Computed values

compound; symmetry; system; method; remark; calculated electronic band gap [eV]; experiment
CrPt₅; Pm; -; HSEsol; -; 0.0; -
C₁₄H₈Hg₂I₄S₆; P1̄; biaxially strained by +0.75% in the (001) plane; r2SCANh; -; 2.7; -
BaFeO₈S₂; P3̄m1; uniaxial strain ∥ [0001]: -1.5%; HSE06; -; 3.9; -
C6Cl4O2; P21/c; -1.5% biaxial strain in the (001) plane; r2SCAN+rVV10; -; 1.4; -
CoO₂Pt; R3̄m; uniaxial strain ∥ [11̄00]: -3%; HSE06; -; 0.0; unstrained CoO2Pt (delafossite 3R, R-3m): band gap 0 eV (metallic, no gap)
Ni₂Pt₆Ta; C2/m; -; PBEsol; -; 0.0; -
C₂H₁₄F₄O₅TeZr; P1̄; -; rVV10; -; 4.1; -
AgCu₄Ni₂Ru; R3̄m; -; BEEF-vdW; -; 0.0; -
Mg₂O₆SbY; R3; -; HSEsol; -; 5.2; -
CuNi₂Se₆; C2/m; uniaxial strain ∥ [010]: -1%; PBEsol+DMFT; -; 0.0; -
AlBa₂O₆Sb; Fm3̄m; -; GW (G₀W₀@PBE); -; 3.3; -
kyanite (Al2SiO5); P-1; +3% uniaxial strain along [010]; HSE06; -; 7.5; unstrained Al2SiO5 (kyanite, P-1): band gap 9.4 eV (300 K, normal-incidence specular reflectance)
CaPbTe₂; P4/mmm; in the unit cell of CaSnTe₂; HSE06; doubtful; 1.3; -
marcasite-type N₂Ru; -; -; SCAN+rVV10; -; 0.0; -
BPd₃Sc; Pm3̄m; -; HISS; -; 0.0; -
AsTe; Fm3̄m; uniaxial strain ∥ [001]: +0.5%; HISS+SOC; -; 0.0; -